crystal	space group	case	experimental value	functional	remark	result
Ge3S5Se	Cm	-	-	HSE06+D3(BJ)	-	min. optical phonon freq. at Γ (imag. as negative) 74.83 cm-1
orthorhombic Cu$_2$SiS$_2$Te	#44	-	-	LDA	-	V/N 19 Å³ per atom
cubic GeO	#225	-	-	vdW-DF-cx	-	V/N 13 Å³ per atom
cubic PdLiIn$_2$	#225	-	-	PBEsol	-	enthalpy of formation -0.5 eV per atom
InBi	F-43m	-	InBi (P4/nmm): volume 29.88 Å³/atom (diffraction)	PBEsol	-	V/N 38 Å³ per atom
hexagonal NbCu	#194	-	-	PET-MAD-S 1.6 (machine-learned potential)	doubtful: it relaxed to a cell whose proportions differ from the given one's by over 8%	incompressibility 144 GPa
MgHgS2	R-3m	at 6 GPa	-	PBEsol	-	calculated smallest direct gap 1.645 eV
monoclinic Sr$_2$Pd$_2$Ag	#12	-	-	r²SCAN	-	electronic density of states near the Fermi level (within about 0.4 eV) 0.344 states/eV per atom